Simulation summary

Calculations on monoclinic Sr3As11P3 (P21, #4) with hybrid DFT (HSE06) yield a theoretical E_gap of 1.8 eV.
With DFT (r2SCAN), we obtain for orthorhombic Y3Si2C2 (Cmmm, #65) a theoretical E_gap of 0.0 eV.
With DFT (r2SCAN), we obtain for tetragonal CaNiSiN (P4/nmm, #129) a magnetic moment of 0.0 μB per atom.
Calculations on Li8AlN (P3m1) with DFT (r2SCAN) yield an E_f of -0.3 eV/atom.
Calculations on monoclinic KNO (C2/m, #12) with hybrid DFT (HSE06) yield a theoretical min. direct gap of 4.07 eV.
With hybrid DFT (HSE06), we obtain for TlScS2 (P63/mmc) a theoretical E_gap of 1.4 eV. Experimentally, it has a band gap of 1.51 eV (optical).
Calculations on orthorhombic CuSeS (Pca21, #29) with DFT (r2SCAN) yield a calculated density of 5.47 g cm⁻³, a formation energy ΔE_cp relative to the most competing phases of 51 meV per atom, an atomisation energy per atom of 3.26 eV/atom and an electronic density of states at the Fermi level N(E_F) of 0.54 per eV per atom.
With DFT (PBEsol), we obtain for Li9Y (R-3m) a cell volume per atom of 22 Å^3/atom.
With DD-r2SCANH with spin-orbit coupling, we obtain for rhombohedral LiGeBr3 (R-3, #148) a theoretical E_gap of 4.3 eV.
Calculations on trigonal magnesium diazide (P-3m1, #164) with r2SCAN, of the electrons alone, at long wavelengths yield a n_max − n_min of 0.384 and an index of refraction of 1.590.
Calculations on monoclinic bismuth(III) arsenate (P21/c, #14) with DFT (r2SCAN) yield an E_f of -1.4 eV/atom. In the lab, BiAsO4 (phase not stated) shows a formation enthalpy of -795.21 kJ/mol, or -1.3736 eV/atom (298.15 K).
With DFT (r2SCAN), we obtain for monoclinic CsRbBr6 (P21, #4) an E_f of -1.1 eV/atom.